La2Rh3Sn5 (Ibam): calculated and measured properties

Volume
- calculated, DFT (PBE): 23.14 Å³/atom
- calculated, r2SCAN+rVV10: 22.47 Å³/atom
- calculated, DFT (r2SCAN): 22.76 Å³/atom
- lab: 22.12 Å³/atom (diffraction)